DFT results

When CdHgSeTe (space group P3m1, No. 156) is calculated with Stillinger-Weber (force field), the volume is 31 Å³ per atom.
We ran PBE+D3(BJ) on Hf2ZrS3Se3 (space group Cm) and found that its volume is 23 Å³ per atom.
When Mn2Co (space group Fmmm, No. 69) is calculated with GGA-PBEsol, the volume is 11 Å³ per atom.
When BiSbSe2Te (space group R3m) is calculated with optB88-vdW, the volume is 31 Å³ per atom.
When hafnium zirconate (space group Pc, No. 7) is calculated with r²SCAN, the volume is 11 Å³ per atom.
When In2AsSb (space group P3m1, No. 156) is calculated with GGA-PBE, the volume is 33 Å³ per atom.
When Nb3Al8 (space group C2/m, No. 12) is calculated with PET-OMat-S (machine-learned potential), the volume is 16 Å³ per atom.
When ScInAl2O6 (space group R3, No. 146) is calculated with GGA-PBE, the volume is 11 Å³ per atom.
When Zr3SnO8 (space group I-42m, No. 121) is calculated with r²SCAN, the volume is 11 Å³ per atom.
When B4AsN3 (space group P-43m, No. 215) is calculated with GGA-PBEsol, the volume is 8 Å³ per atom.
When Sn3SiGe4 (space group P-43m) is calculated with PET-OMAD-S (machine-learned potential), the volume is 27 Å³ per atom.
When 1T-nickel ditelluride is calculated with GGA-PBEsol, the volume is 22 Å³ per atom. In the lab, NiTe2 (P-3m1) shows a volume of 22.94 Å³/atom (diffraction).
We ran PET-OMat-S (machine-learned potential) on PbCdTe2 (space group R-3m, No. 166) and found that its volume is 32 Å³ per atom.
We ran GGA-PBE on Ta2GeSi3 (space group C2, No. 5) and found that its volume is 15 Å³ per atom.
We ran MACE-MPA-0 (machine-learned potential) on Zr3WCo2Si3 (space group Amm2, No. 38) and found that its volume is 16 Å³ per atom.
We ran MACE-MPA-0 (machine-learned potential) on Ni6Ge2P (space group P-62m, No. 189) and found that its volume is 12 Å³ per atom.
When bismuth selenide chloride (space group Pnma, No. 62) is calculated with GGA-PBE (remark: doubtful: this method may have relaxed the cell to another structure than the given one), the volume is 35 Å³ per atom.
When tantalum(IV) chloride (space group C2/m, No. 12) is calculated with PBE+D3(BJ), the volume is 24 Å³ per atom. As measured, it has a volume of 24.57 Å³/atom (diffraction).
We ran MACE-MPA-0 (machine-learned potential) on PdPtGeSi (space group Pmn21) and found that its volume is 16 Å³ per atom.
We ran PET-MAD-S 1.6 (machine-learned potential) on Pd4Sb4Te3Se (space group R3) and found that its volume is 24 Å³ per atom.
When Ta3WN4 (space group Imm2, No. 44) is calculated with r²SCAN, the volume is 11 Å³ per atom.
We ran SevenNet-l3i5 (machine-learned potential) on Sc8Cu3AgAl4 (space group Pm-3m) and found that its volume is 19 Å³ per atom.
When Ba2Ti2S5O (space group I4/mmm) is calculated with MACE-MPA-0 (machine-learned potential), the volume is 21 Å³ per atom.
When D03 Mn3Ge is calculated with r²SCAN (remark: doubtful), the volume is 14 Å³ per atom.